Computed values

| compound | symmetry | case | functional | remark | calculated energy gap [eV] | experiment |
|---|---|---|---|---|---|---|
| Be6Mn8Si6O24SeS | P23, #195 | - | r2SCAN meta-GGA | not the ground state | 2.7 | - |
| CaThI6 | C2/m, #12 | 2D sheet, 2 layers | r2SCAN meta-GGA | - | 3.2 | - |
| MgS | Cmc21, #36 | - | r2SCAN meta-GGA | - | 4.2 | - |
| TiCoNi2Al2 | Cmmm, #65 | (010) surface, 18.6 Å film | HISS | - | 0.0 | - |
| NbSn2 | I4/mmm | (100) surface, 7.3 Å film | AM05 | - | 0.0 | bulk NbSn2 (Fddd): band gap = 0 eV (a metal, no gap) |
| Ta3Ni | Pm-3n, #223 | - | HSE12s | - | 0.0 | - |
| TiNb | I4/mmm | (110) surface, 4.9 Å film | HSE06 hybrid DFT | - | 0.0 | - |
| Ir3Rh | I4/mmm, #139 | - | HISS | - | 0.0 | - |
| SrAg2Zn | R-3m, #166 | (11-20) surface, 4.5 Å film | r2SCAN+SOC | - | 0.0 | - |
| BaCa3Co2Na2N2 | Fmmm, #69 | - | HSE06 hybrid DFT | - | 0.0 | - |
| Ba2Pt6SiAs | R-3m, #166 | (11-20) surface, 6.7 Å film | HSE06 hybrid DFT | - | 0.0 | - |
| V4PdAu3Ni16 | P-43m | - | r2SCAN meta-GGA | - | 0.0 | - |